Simulation summary

Formula & Space group & System & Theory & Result & experiment \\
\hline
Al₃InP₃Sb & Pmm2 & - & SG4 & vL (polycrystal) 5.753 km/s; isotropic aggregate VS 3.116 km/s; Debye temperature ΘD from the average sound velocity 361.8 K & - \\
Rh-Ir-Cu compound RhIrCu₄ & P4/mmm & - & rev-vdW-DF2 & computed VBM–CBM gap 0.0 eV & - \\
zircon-type O₄VY & - & - & DFT (r2SCAN) & Hill shear modulus 53.35 GPa; VRH-averaged elastic modulus E 142.1 GPa; single-crystal elastic constant C11 254.4 GPa; single-crystal elastic constant C12 50.46 GPa; single-crystal elastic constant C13 88.60 GPa; single-crystal elastic constant C33 318.8 GPa & Young's modulus = 133 GPa, C11 = 244.5 GPa (zircon, 300 K, ultrasonic), C12 = 48.9 GPa, C13 = 81.2 GPa, C33 = 313.7 GPa (zircon, 300 K, ultrasonic) \\
CaCl₂Cs₂I₂ & I4/mmm & uniaxially strained by -1.5% along [100] & hybrid DFT (HSE06) & computed VBM–CBM gap 5.4 eV & - \\